Simulation summary

| crystal | symmetry | system | experiment | functional | remark | result |
|---|---|---|---|---|---|---|
| Al$_{2}$GaSb$_{3}$ | Imm2 | uniaxially strained by +2% along [010] | - | MACE-MPA-0 (machine-learned potential) | - | volume 30.1 Å³/atom |
| w-InN | - | - | C12 104 GPa (wurtzite, 300 K); InN (P63mc): C11 225 GPa (film, grazing-incidence inelastic x-ray scattering), C13 108 GPa (film, grazing-incidence inelastic x-ray scattering), C33 265 GPa (film, grazing-incidence inelastic x-ray scattering) | DFT (LDA) | - | G$_{H}$ 50.36 GPa; isotropic Young's modulus in the Voigt–Reuss–Hill (VRH) scheme 134.3 GPa; stiffness matrix element C11 209.8 GPa; stiffness matrix element C12 108.7 GPa; stiffness matrix element C13 89.96 GPa; stiffness matrix element C33 212.1 GPa |
| SnAl$_{2}$MgO$_{6}$ | P-3m1 | biaxially strained by -3% in the (0001) plane, cell otherwise fixed | - | PBE+D3(BJ) | doubtful | calculated minimum direct energy gap 0.220 eV |
| L21 AlCu$_{2}$Zr | - | - | - | DFT-PBEsol | - | heat of formation -0.39 eV per atom |
| VNbSi$_{2}$ | Pmmm | - | - | DFT-PBE | - | lowest zone-center optical phonon frequency (negative if imaginary) -129.1 cm-1 |
| Al$_{5}$GaAs$_{6}$ | Pmm2 | - | - | MACE-MPA-0 (machine-learned potential) | - | volume 23.4 Å³/atom |
| thortveitite-type In$_{2}$Ge$_{2}$O$_{7}$ | - | at a pressure of 6 GPa | - | revPBE | doubtful | directionally averaged hole effective mass (harmonic mean) 1.301 m_e |
| Al$_{2}$Sc$_{2}$YN$_{5}$ | R3m | - | - | PET-OMat-S (machine-learned potential) | - | G$_{H}$ 118.4 GPa; isotropic Young's modulus in the Voigt–Reuss–Hill (VRH) scheme 296.2 GPa; stiffness matrix element C11 377.6 GPa; stiffness matrix element C12 127.1 GPa; stiffness matrix element C13 85.50 GPa; stiffness matrix element C33 431.9 GPa |